Calculated properties

compound, space group, system, theory, remark, result, observed
Ge2O3, P21/c, -, DFT (PBEsol), without LO-TO splitting, top optical phonon 674 cm⁻¹, -
Cu6AsN, No. 225, -, DFT (r2SCAN), -, birefringence (extraordinary less ordinary index) 0.000, -
InGa3As2Sb2, No. 38, -, DFT (PBEsol), -, lowest optical phonon at the zone centre (negative if imaginary) 39.30 cm⁻¹; mean lattice thermal conductivity at 300 K 11.75 W/(m K); mean lattice thermal conductivity at 300 K with a single isotope of each element 11.85 W/(m K), -
Sc2N, No. 166, -, PET-OMat-S (machine-learned potential), -, bulk modulus 93 GPa, -
Rb2Cs2OBr2, No. 139, -, DFT (PBEsol), -, elastic constant C33 31.11 GPa; elastic constant C44 4.16 GPa; Poisson's ratio (Hill average) 0.317; longitudinal speed of sound in a polycrystal 2.426 km/s; transverse speed of sound in a polycrystal 1.257 km/s; elastic Debye temperature 122.7 K, -
Mn4Zn3GaSi4, No. 38, in the Mn4Zn3GaGe4 lattice, DFT (LDA), -, density of states within about 0.4 eV of the Fermi level 0.502 states/eV per atom; spin polarisation near the Fermi level -25.58 %; largest spin moment on one atom 2.385 μB, -
LiHfRhPb, No. 216, -, SCAN, -, hole mass (harmonic mean over directions) 0.476 m_e, -
Ra2MgCaSe4, No. 10, -, DFT (r2SCAN), -, density 5.567 g/cm³; mean distance to the nearest neighbour 3.044 Å; lattice constant a 7.670 Å; lattice constant b 4.422 Å; lattice constant c 7.755 Å; β of the conventional cell 109.3 °, -
CdBe4S2Se3, No. 44, -1.5% uniaxial strain parallel to [010], SCAN+rVV10, -, "energy relative to the unstrained cell 1.653 meV/atom; uniaxial stress, positive in tension -1.948 GPa", -
Al5P4Sb, No. 82, -, HISS, -, transverse speed of sound in a polycrystal 4.163 km/s; elastic Debye temperature 493.1 K, -
V4SnN2O, No. 187, -, PBEsol+DMFT, -, largest lasting moment of a d shell in the paramagnet 0.501 μB; largest instantaneous moment of a d shell 1.807 μB; mass enhancement of the quasiparticles 1.549, -
1T-PdSe2, P-3m1, "+2% uniaxial strain along [0001], other dimensions held", DFT (PBEsol), without LO-TO splitting, top optical phonon 224 cm⁻¹, "unstrained PdSe2 (orthorhombic puckered pentagonal layered, Pbca): highest zone-centre phonon 271.5 cm⁻¹ (300 K, Raman)"
WV2N, C2/m, -, r2SCAN+SOC, -, volume 11.8 Å³ per atom, -
In4N3Sb, No. 156, -, hybrid DFT (HSE06), -, volume 19.8 Å³ per atom, -
ScAlSi, Cmcm, -, DFT (PBEsol), -, longitudinal speed of sound in a polycrystal 7.814 km/s; transverse speed of sound in a polycrystal 4.707 km/s; elastic Debye temperature 603.9 K, -
MoIr, No. 123, -, optB88-vdW, -, calculated band gap 0.00 eV, "MoIr (Pmma): band gap 0 eV (a metal, no gap)"